{"compound": "SnSb₄Se₇", "space_group": "P-3m1", "method": "r²SCAN+rVV10", "EFG Vzz (Sn) [×10²¹ V/m²]": -0.52, "asymmetry parameter η of the Sn EFG tensor": 0.00}
{"compound": "witherite (BaCO₃)", "method": "DFT-HSE06", "calculated bandgap [eV]": 6.3}
{"compound": "NpRb₃Ge₂O₈", "space_group": "C2/m", "method": "DFT-r2SCAN", "NN Ge–O separation [Å]": 1.70, "NN Np–O separation [Å]": 2.08, "NN Rb–O separation [Å]": 2.73}
{"compound": "YGe₂", "space_group": "Cm", "method": "DFT-r2SCAN", "bulk modulus B0 [GPa]": 73}
{"compound": "AlMgLa", "space_group": "Imma", "method": "DFT-r2SCAN", "EFG Vzz (La) [×10²¹ V/m²]": 9.66, "asymmetry parameter η of the La EFG tensor": 0.84, "abs(CQ) for La [MHz]": 48.1, "frequency of the uppermost La NQR line [MHz]": 9.52, "EFG Vzz (Mg) [×10²¹ V/m²]": 0.39, "asymmetry parameter η of the Mg EFG tensor": 0.45}
{"compound": "Ir₄WTa₃", "space_group": "Pmmm", "method": "DFT-r2SCAN", "stiffness matrix element C44 [GPa]": 202, "stiffness matrix element C55 [GPa]": 144, "stiffness matrix element C66 [GPa]": 168}
{"compound": "Rb2TlSbO4", "space_group": "I-4", "method": "DFT-r2SCAN", "energy separation between the two highest valence bands [eV]": 1.14}
{"compound": "IrGe", "space_group": "P6₃/mmc", "experimental value": "IrGe (Pnma): formation enthalpy = -0.3431 eV/atom (direct synthesis calorimetry)", "method": "DFT-r2SCAN", "heat of formation [eV per atom]": -0.3}
{"compound": "Hf3ZrAl2", "space_group": "Fmm2", "method": "DFT-r2SCAN", "hafnium 5d occupation number per atom": 3.0, "hafnium 5d band centre (filled states only, Fermi level at zero) [eV]": -1.14, "zirconium 4d occupation number per atom": 3.1, "zirconium 4d band centre (filled states only, Fermi level at zero) [eV]": -1.12, "aluminum 3p occupation number per atom": 2.5, "aluminum 3p band centre (filled states only, Fermi level at zero) [eV]": -2.21}
{"compound": "Zn₂KCsCl₆", "space_group": "C2/c", "method": "r²SCAN+SOC", "r2SCAN-calculated gap including spin-orbit effects [eV]": 4.94}
{"compound": "Al₂Co", "space_group": "P4/mmm", "method": "DFT-r2SCAN", "remark": "metallic, and in good metals electrons carry most of the heat", "ratio of bulk modulus to shear modulus": 1.63, "P-wave velocity VP [km s⁻¹]": 7.55, "speed of sound (transverse waves) [km s⁻¹]": 4.38, "mean acoustic wave velocity [km s⁻¹]": 4.86, "Debye temperature (ΘD) [K]": 592, "lower limit of lattice thermal conductivity [W/(m·K)]": 1.5}
{"compound": "VNaFr₂F₆", "space_group": "C2/m", "method": "r²SCAN+U", "calculated min. direct gap [eV]": 1.77, "calculated Eg (with SOC) [eV]": 1.75}
{"compound": "CrFeB2", "space_group": "Amm2", "method": "DFT-r2SCAN", "B–B nearest-neighbor distance [Å]": 1.80, "NN Cr–B separation [Å]": 2.15, "NN Fe–B separation [Å]": 2.15}
{"compound": "Zr6CuSe2", "space_group": "P-62m", "method": "DFT-r2SCAN", "volume-normalized absorption cross section of a small nanosphere in water (400–700 nm) [μm²/μm³]": 14, "volume-normalized absorption cross section of a small nanosphere in water (700–1350 nm) [μm²/μm³]": 4.3}
{"compound": "TeS₂", "space_group": "C2", "method": "DFT-HSE06", "calculated bandgap [eV]": 1.9}
{"compound": "NpCaLi₂S₄", "space_group": "I-4m2", "method": "DFT-r2SCAN", "in-plane (ab) electron effective mass [m₀]": 4.3}